Simulation summary

DFT-r2SCAN predicts that Bi15GaGd16O48 (R3, rhombohedral) has a volume of 15.6 Å³ per atom.
r²SCAN+U predicts that B16Co7GeO32 (C2, monoclinic) has a volume of 8.1 Å³ per atom.
DFT-r2SCAN gives BaRh3Si2 (Imma, orthorhombic) a volume of 17.1 Å³ per atom.
In experiments on Ag3PS4 (Pmn21), the volume is 21.32 Å³/atom (diffraction). r²SCAN+rVV10 predicts that Ag3PS4 (Pmn21) has a volume of 20.8 Å³ per atom.
DFT-r2SCAN gives BeC2Nb4 (C2/m, monoclinic) a volume of 13.4 Å³ per atom.
DFT-r2SCAN gives RuScSn (P-62m, hexagonal) a volume of 18.5 Å³ per atom.
DFT-r2SCAN predicts that BeS5Zn4 (I-4m2, tetragonal) has a volume of 18.5 Å³ per atom.
DFT-r2SCAN gives B4HgMo5 (Pmmm, orthorhombic) a volume of 12.0 Å³ per atom.
HSEsol predicts that ordered MgSe0.5S0.5 (R-3m, rhombohedral) has a volume of 18.6 Å³ per atom.
r²SCANh gives ordered La3In0.875Al0.125O6 (Cm, monoclinic) a volume of 16.3 Å³ per atom.
DFT-r2SCAN predicts that Ta7Nb (I4/mmm) has a volume of 18.1 Å³ per atom.
DFT-r2SCAN gives CrNi31 (I4/mmm, tetragonal) a volume of 10.6 Å³ per atom.
DFT-r2SCAN gives Ga4MnRu5 (P4/mmm, tetragonal) a volume of 13.4 Å³ per atom.
r²SCANh gives Cr11Si24As (F222) a volume of 11.8 Å³ per atom.
Experimentally, LiCaAlF6 (P-31c) has a volume of 11.63 Å³/atom (diffraction). PBE0 predicts that LiCaAlF6 (P-31c) has a volume of 11.7 Å³ per atom.
DFT-r2SCAN gives Mg6GaGe2 (P-62m) a volume of 19.9 Å³ per atom.
DFT-r2SCAN predicts that Ir5Ru4 (I4/mmm, tetragonal) has a volume of 13.9 Å³ per atom.
r²SCAN+rVV10 gives Na3GdI6 (C2) a volume of 37.7 Å³ per atom.
r²SCANh gives Ba7Cu16HoO16 (I-42m, tetragonal) a volume of 16.0 Å³ per atom.
DFT-r2SCAN predicts that Rh3Sn7 (Im-3m, cubic) has a volume of 20.9 Å³ per atom.
DFT-r2SCAN gives ordered Mg0.8Cd0.2Se (Cmc2_1, orthorhombic) a volume of 26.8 Å³ per atom.
r²SCAN+rVV10 gives Ba3GeO5 (I4/mcm, tetragonal) a volume of 17.0 Å³ per atom.
DFT-r2SCAN gives Mo4Nb3Ti2 (I4/mmm, tetragonal) a volume of 16.4 Å³ per atom.
In experiments on FeTi2O5 (Cmcm), the volume is 11.62 Å³/atom (diffraction). DFT-r2SCAN predicts that FeTi2O5 (iron dititanate) (C2/c, monoclinic) has a volume of 10.6 Å³ per atom.
r²SCAN+rVV10 gives INi2Te4 (C2, monoclinic) a volume of 26.1 Å³ per atom.
DFT-r2SCAN predicts that Bi4Cu4O32SW7 (P1, triclinic) has a volume of 13.2 Å³ per atom.
DFT-HSE06 gives SrCu3Sn4O12 (Im-3) a volume of 11.3 Å³ per atom.
DFT-r2SCAN predicts that double perovskite IrLa2O6Zn has a volume of 12.6 Å³ per atom.
Measurements on SrGaSiH (P3m1) find a volume of 19.00 Å³/atom (diffraction). r²SCAN+rVV10 predicts that SrGaSiH (P3m1) has a volume of 18.5 Å³ per atom.
HSEsol gives Ga16Se31Te8W (Cm, monoclinic) a volume of 24.9 Å³ per atom.
DFT-r2SCAN gives half-Heusler AsIrZr a volume of 19.1 Å³ per atom.
DFT-r2SCAN predicts that SbSc5Te4 (R-3m, rhombohedral) has a volume of 25.6 Å³ per atom.